hybrid DFT (HSE06) gives CsSiTe3 (Cc) a calculated maximum bandgap in the neighbourhood of the Fermi energy of 1.962 eV and a calculated ε(lowest unoccupied) − ε(highest occupied) of 1.962 eV.

DFT-PBEsol predicts that SrPb2Te2Se (C2) has a CBM effective mass of 0.18 m_0.

PET-OMAD-S (machine-learned potential) predicts that a neutral Al-site vacancy (site 3 of 8) in TiMo2Al8 (#8) (vs. pure elements, 33 atoms/cell) has an E_f of 1.81 eV.

hybrid DFT (HSE06) predicts that a neutral Se-on-Te antisite in Zn4Se3Te (#121) (32 atoms/cell) has a calculated maximum bandgap in the neighbourhood of the Fermi energy of 2.193 eV and a calculated ε(lowest unoccupied) − ε(highest occupied) of 2.193 eV.

Experimentally, bulk CaZnOS (P63mc) has a band gap of 3.7 eV (experimental value quoted from Sambrook et al. 2007). HSEsol gives the (11-20) facet of CaZnOS (#186) (film 9.3 angstroms in thickness) a calculated energy band gap of 3.90 eV.

r²SCAN+D3(BJ)-ATM gives Sn at the Al position (site 7 of 8) in Al8PAs3Sb4 (#6) (1-in-16 replacement) a substitution energy of 1.49 eV.

DFT (r2SCAN) predicts that Al (#157) (remark: doubtful) has an electronic density of states near the Fermi level (within about 0.4 eV) of 0.437 states/eV per atom.

DFT (r2SCAN) gives a neutral native La interstitial in La2RuAgC (#123) (30 atoms/cell) a maximum change in position of a host atom of 0.825 angstrom.

rev-vdW-DF2 gives the (110) facet of NbRh2Al3 (#123) (film 8.3 angstroms in thickness) a WF of 4.72 eV.

DFT (r2SCAN) predicts that the (10-10) facet of K2AgNiBr6 (#148) (film 6.3 angstroms in thickness) has a surface energy of 0.17 J/m^2.

DFT-PBEsol predicts that the (110) surface of Ti2TaMo3 (P4mm) (8.9 Å film) has a surface energy of 2.51 J/m^2.

hybrid DFT (HSE06) predicts that NaHg11S12 (#5) has a calculated maximum bandgap in the neighbourhood of the Fermi energy of 1.893 eV and a calculated ε(lowest unoccupied) − ε(highest occupied) of 0.000 eV.

DFT (LDA) gives VCoPt14 (P4/mmm) an electronic density of states near the Fermi level (within about 0.4 eV) of 1.297 states/eV per atom, a near-E_F spin polarization of -9.34 % and a largest on-site spin moment of 1.968 Bohr magnetons.

DFT (r2SCAN) gives F substituting for C in rock-salt HfC (Fm-3m) (6.25% F) a unit-cell parameter a of 4.649 angstrom, an avg. dopant–NN distance (6 neighbors) of 2.454 angstrom and a relative variation of the volume per atom of 0.547 %.

GAM gives a neutral Se-on-Sb antisite (6-fold site) in a sheet of BiSb2GaSe6 (20 atoms/cell) a calculated maximum bandgap in the neighbourhood of the Fermi energy of 0.340 eV and a calculated ε(lowest unoccupied) − ε(highest occupied) of 0.000 eV.

DFT (LDA) predicts that DyCd2 (#191) has an electronic density of states near the Fermi level (within about 0.2 eV) of 5.313 states/eV per atom, a mean carrier speed at the Fermi energy of 0.706 10⁵ m/s, a near-E_F spin polarization of -87.93 % and a largest on-site spin moment of 4.629 Bohr magnetons.

PET-OMAD-S (machine-learned potential) gives In4AgAu7Bi2Sb2 (#8) a cell volume per atom of 21.7 Å³ per atom.

PET-OMAD-S (machine-learned potential) gives NbPd3Zn2 (#123) a lowest optical-branch frequency at the BZ center (negative for an imaginary mode) of 84.43 cm-1.

DFT-PBEsol predicts that a neutral Co-site vacancy (site 2 of 6) in NbWMo2Co12 (#44) (32 atoms/cell) has an electronic density of states near the Fermi level (within about 0.4 eV) of 0.940 states/eV per atom, a near-E_F spin polarization of -2.58 %, a net spin magnetization integrated over the cell of 2.501 Bohr magnetons and a largest on-site spin moment of 0.259 Bohr magnetons.

r²SCAN+rVV10 gives the (100) facet of Hf2Co2Au (#127) (film 10.4 angstroms in thickness) an electronic density of states near the Fermi level (within about 0.2 eV) of 0.980 states/eV per atom.

hybrid DFT (HSE06) gives LaRhGa4Si2 (#123) a cell volume per atom of 18.3 Å³ per atom.

DFT (LDA) gives Sc3Ga2Al3P8 (#35) a calculated maximum bandgap in the neighbourhood of the Fermi energy of 0.726 eV and a calculated ε(lowest unoccupied) − ε(highest occupied) of 0.726 eV.

DFT (r2SCAN) predicts that the (101) facet of Ti2Cr (#139) (film 8.7 angstroms in thickness) has a WF of 3.50 eV.

SevenNet-0 (machine-learned potential) predicts that Hf at the Ca position (next to 6 As and 6 Cu) in Ca3Cu2Ni2As4 (#164) (1-in-9 replacement) has a substitution energy of 0.81 eV.